First-principles data

[Boltzmann equation in r2SCAN] ZnCd3Se4 (I-42m, tetragonal), temperature: 300: mean lattice thermal conductivity in r2SCAN at 300 K = 5.43 W/(m K), lattice thermal conductivity in its worst direction at 300 K by the Boltzmann equation in r2SCAN = 5.23 W/(m K), ratio of the best direction's lattice thermal conductivity to the worst's at 300 K by the Boltzmann equation in r2SCAN = 1.06, mean width of the phonons, as a share of their frequency, at 300 K by the Boltzmann equation in r2SCAN = 2.30 %, share of the lattice thermal conductivity that is tunnelling between modes at 300 K by the Boltzmann equation in r2SCAN = 2.01 %
[Boltzmann equation in r2SCAN] MoYN2 (P-1, triclinic), temperature: 300: mean lattice thermal conductivity in r2SCAN at 300 K = 15.78 W/(m K), lattice thermal conductivity in its worst direction at 300 K by the Boltzmann equation in r2SCAN = 12.94 W/(m K), ratio of the best direction's lattice thermal conductivity to the worst's at 300 K by the Boltzmann equation in r2SCAN = 1.43, mean width of the phonons, as a share of their frequency, at 300 K by the Boltzmann equation in r2SCAN = 0.65 %, share of the lattice thermal conductivity that is tunnelling between modes at 300 K by the Boltzmann equation in r2SCAN = 1.59 %
[Boltzmann equation in r2SCAN] chalcopyrite SnZnSb2, temperature: 300: mean lattice thermal conductivity in r2SCAN at 300 K = 12.42 W/(m K), lattice thermal conductivity in its worst direction at 300 K by the Boltzmann equation in r2SCAN = 12.19 W/(m K), ratio of the best direction's lattice thermal conductivity to the worst's at 300 K by the Boltzmann equation in r2SCAN = 1.03, mean width of the phonons, as a share of their frequency, at 300 K by the Boltzmann equation in r2SCAN = 0.80 %, share of the lattice thermal conductivity that is tunnelling between modes at 300 K by the Boltzmann equation in r2SCAN = 1.26 % [experimental value: thermal conductivity 4.1 W/(m K) (polycrystal, 85% dense, 295 K, less the electrons' part, laser flash)]
[Boltzmann equation in r2SCAN] Hg2ZnS3 (Cc), temperature: 300: mean lattice thermal conductivity in r2SCAN at 300 K = 0.582 W/(m K), lattice thermal conductivity in its worst direction at 300 K by the Boltzmann equation in r2SCAN = 0.47 W/(m K), ratio of the best direction's lattice thermal conductivity to the worst's at 300 K by the Boltzmann equation in r2SCAN = 1.61, mean width of the phonons, as a share of their frequency, at 300 K by the Boltzmann equation in r2SCAN = 5.48 %, share of the lattice thermal conductivity that is tunnelling between modes at 300 K by the Boltzmann equation in r2SCAN = 25.64 %
[Boltzmann equation in r2SCAN] Zn2CdO3 (Cmc21, orthorhombic), temperature: 300: mean lattice thermal conductivity in r2SCAN at 300 K = 11.54 W/(m K), lattice thermal conductivity in its worst direction at 300 K by the Boltzmann equation in r2SCAN = 9.90 W/(m K), ratio of the best direction's lattice thermal conductivity to the worst's at 300 K by the Boltzmann equation in r2SCAN = 1.37, mean width of the phonons, as a share of their frequency, in r2SCAN at 300 K = 1.2 %, share of the lattice thermal conductivity that is tunnelling between modes at 300 K by the Boltzmann equation in r2SCAN = 1.67 %
[Boltzmann equation in r2SCAN] chalcopyrite AlCuTe2, temperature: 300: mean lattice thermal conductivity in r2SCAN at 300 K = 9.8 W/(m K), lattice thermal conductivity in its worst direction at 300 K by the Boltzmann equation in r2SCAN = 9.68 W/(m K), ratio of the best direction's lattice thermal conductivity to the worst's at 300 K by the Boltzmann equation in r2SCAN = 1.02, mean width of the phonons, as a share of their frequency, at 300 K by the Boltzmann equation in r2SCAN = 1.07 %, share of the lattice thermal conductivity that is tunnelling between modes at 300 K by the Boltzmann equation in r2SCAN = 1.14 % [experimental value: thermal conductivity 0.032 W/(cm K) (chalcopyrite)]